First-principles data

GFN1-xTB (tight binding) run on Ge2 Pb1 Si5 (space group Pmm2) finished: cell volume per atom = 24.8 Å³/atom
r2SCAN+rVV10 run on As1 Te1 (space group Cmcm) finished: mean density of states in a window of roughly ±0.2 eV centred on EF = 0.454 states/eV per atom
DFT-r2SCAN run on Ca4Bi2O (space group I4/mmm) finished: ΔHf = -1.74 eV per atom
DFT (LDA) run on Cd2 Eu1 P2 (space group P-3m1) finished: total magnetic moment per atom = 1.40 μB/atom; vs experiment: saturation moment per atom 1.38 μB (trigonal CaAl2Si2-type, 1.8 K, magnetometry)
DFT-r2SCAN run on ordered Nb0.5Ta1.5C (space group C2/m) finished: ρ = 13.13 g/cm³, mean nearest-neighbor separation = 2.191 Å, cell parameter a = 9.905 Å, cell parameter along the b axis = 6.239 Å, lattice parameter c = 7.326 Å, conventional unit-cell parameter β = 132.5 degrees
DFT-r2SCAN run on Ga1 K1 S4 Sn1 (space group I-4) finished: calculated band gap Eg = 2.96 eV; vs experiment: Ga1 K1 S4 Sn1 (cubic, Pa-3): band gap 2.1 eV
PBEsol+DMFT run on Co2 Si2 Y1 (space group I4/mmm), under 10 GPa finished: largest long-lived d-shell local moment in the paramagnetic state = 0.115 μ_B, largest instantaneous d-electron local moment = 1.356 μ_B, mass enhancement m*/m = 1.214
DFT-PBEsol run on ordered Ni2CuIn0.5Ga0.5 (space group I4/mmm) finished: reflectance at 589 nm = 57.12 %, n at 589 nm = 2.191, k (589 nm) = 3.203, n at 193 nm = 1.391, k (193 nm) = 1.966
PET-OMat-S (machine-learned potential) run on Ir1 O8 Ti2 W1 (space group Cmm2) finished: cell volume per atom = 11.2 Å³/atom
MGGAC run on TiNbMn2 (space group P4/mmm), on the lattice of HfNbMn2 (remark: doubtful) finished: total magnetic moment per atom = 0.16 μB/atom
PET-MAD-S 1.6 (machine-learned potential) run on InGaO3 (space group P61), -3% uniaxial strain along [0001], other dimensions held finished: energy relative to the unstrained structure = 5.050 meV atom⁻¹, applied uniaxial stress (σ > 0 for tension) = -3.347 GPa
DFT-r2SCAN run on Mo1 Ni1 V2 (space group P4/mmm), under 3 GPa finished: cell parameter a = 4.092 Å, lattice parameter c = 3.091 Å, ρ = 8.230 g/cm³, mean nearest-neighbor separation = 2.564 Å, shortest V–X distance (X in the first shell) = 2.564 Å, longest V–X distance (X = first-shell neighbor) = 3.091 Å
r2SCAN+SOC run on triiron silicide (space group Fm-3m) finished: total magnetic moment per atom = 1.64 μB/atom; vs experiment: saturation moment per atom 1.2 μB (DO3, extrapolated to 0 K)
DFT-PBEsol run on Mg3 Se2 Te1 (space group Immm), +1% (010) biaxial strain finished: average electron effective mass = 0.25 m₀
HSE06+BSE run on Cl1 Cs2 F5 Fe1 Na1 (space group I4mm) finished: ground-state direct-exciton binding energy = 2.465 eV, EX (lowest bright state) = 2.846 eV
AK13 run on ordered Ga0.875Al0.125Te0.25Se0.75 (space group P3m1), +2% [1-100] uniaxial strain, lateral dimensions fixed finished: calculated band gap Eg = 1.56 eV